DFT results

Task: estimate the rVV10 result for Mg2HgI4 (R-3m).
Answer: hole mass (harmonic mean over directions) 1.841 m_e, shear modulus (Hill average) 9.15 GPa, Young's modulus (Hill average) 23.37 GPa, elastic constant C11 40.59 GPa and elastic constant C12 13.24 GPa

Task: estimate the PET-OMat-S (machine-learned potential) result for Ta<sub>6</sub>GaSi (#200) (remark: without LO-TO splitting).
Answer: highest zone-center phonon 233 cm⁻¹

Q: What does r2SCAN give for Ti<sub>2</sub>InN (#166)?
A: The energy relative to the P63/mmc structure is 37.02 meV/atom.

Task: estimate the PBEsol result for Lu<sub>4</sub>Te<sub>3</sub>SeS<sub>3</sub> (#5).
Answer: volume 25.6 Å³ per atom

Task: estimate the HSE06 result for Na<sub>2</sub>TiTeO<sub>6</sub> (#146) (biaxially strained by -2.4% in the (0001) plane).
Answer: strain normal to the (0001) plane 1.395 %

Q: What does r2SCAN give for PtAuBi3 (P21/m) (on the lattice of NiAuBi3)?
A: The density of states within about 0.2 eV of the Fermi level is 0.407 states/eV per atom.

Experiment gives Fe2CoSi (F-43m) a saturation moment per atom of 1.22 μB (polycrystal, 5 K, SQUID magnetometry at 5 T).
Task: estimate the r2SCAN result for Fe2CoSi (I-4m2).
Answer: magnetic moment 1.31 μB per atom

Q: What does PBEsol+DMFT give for Hf<sub>2</sub>TiTe<sub>6</sub> (#164)?
A: The largest lasting moment of a d shell in the paramagnet is 0.128 μB, the largest instantaneous moment of a d shell is 1.519 μB and the mass enhancement of the quasiparticles is 1.089.

Q: What does PBE0 give for KInO<sub>2</sub> (#194)?
A: The calculated band gap is 4.44 eV.

Task: estimate the HSE06 result for TaPdZn<sub>2</sub> (#123).
Answer: elastic constant C13 142.8 GPa, elastic constant C33 155.4 GPa, elastic constant C44 108.1 GPa, Poisson's ratio (Hill average) 0.341, longitudinal speed of sound in a polycrystal 4.442 km/s and transverse speed of sound in a polycrystal 2.184 km/s

Task: estimate the PBEsol result for TiNb2WN4 (P3m1).
Answer: formation energy -1.22 eV per atom

In the lab, GaSe (P63mc) shows a band gap of 2.3 eV (film, 3 layers, 77 K, scanning tunnelling spectroscopy).
Task: estimate the GLLB-SC result for delta-GaSe (#186) (under uniaxial strain of +2% in the [1-100] direction, other dimensions fixed).
Answer: calculated smallest direct gap 1.512 eV

Experimentally, unstrained NbCr2 (Fd-3m) has a volume of 14.13 Å³/atom (diffraction).
Task: estimate the PET-OMat-S (machine-learned potential) result for C15 NbCr2 (Fd-3m) (+2.4% uniaxial strain along [110]).
Answer: volume 14.1 Å³ per atom

Q: What does PBEsol+D3(BJ) give for CuPbSb (P213)?
A: The density of states within about 0.4 eV of the Fermi level is 0.508 states/eV per atom.

Task: estimate the r2SCAN result for YZrCu<sub>2</sub> (#38) (in the unit cell of YZrPd<sub>2</sub>).
Answer: mean distance to the nearest neighbour 2.748 Å and mean distance from the Cu site to its 9 nearest neighbours 2.863 Å

Task: estimate the LDA result for ordered MgZn<sub>0.25</sub>Cd<sub>0.75</sub>Ga (#215).
Answer: density of states within about 0.4 eV of the Fermi level 0.350 states/eV per atom

Task: estimate the HSE06 result for Nb<sub>6</sub>RhAu (#200) (remark: without LO-TO splitting).
Answer: highest zone-center phonon 289 cm⁻¹

Q: What does r2SCAN give for NaZrPO<sub>5</sub> (#15) (remark: without LO-TO splitting)?
A: The highest zone-center phonon is 1091 cm⁻¹.

Q: What does LDA give for Cs<sub>2</sub>Li<sub>4</sub>Br<sub>5</sub>Cl (#121) (at a pressure of 0.5 GPa)?
A: The calculated smallest direct gap is 4.829 eV.

Q: What does PBEsol give for CoZnSi (#11)?
A: The density of states within about 0.2 eV of the Fermi level is 0.445 states/eV per atom, the shear modulus (Hill average) is 69.93 GPa, the Young's modulus (Hill average) is 178.8 GPa, the Poisson's ratio (Hill average) is 0.278, the longitudinal speed of sound in a polycrystal is 5.990 km/s and the transverse speed of sound in a polycrystal is 3.321 km/s.

Q: What does LDA give for LaAu<sub>4</sub>Ag<sub>2</sub> (#139)?
A: The formation energy is -0.43 eV per atom.

Q: What does vdW-DF-cx give for Y<sub>2</sub>B<sub>3</sub>C (#44) (remark: doubtful: it includes the strain energy of another functional's geometry)?
A: The energy of mixing from YB2 and YC2 in the P6/mmm structure is -96.90 meV/atom.

Task: estimate the HSE06 result for In<sub>4</sub>NAs<sub>2</sub>P (#160).
Answer: density of states within about 0.2 eV of the Fermi level 0.054 states/eV per atom

Task: estimate the PBEsol+SOC result for Zr<sub>2</sub>VSi<sub>2</sub>Ge (#65).
Answer: magnetic moment 0.14 μB per atom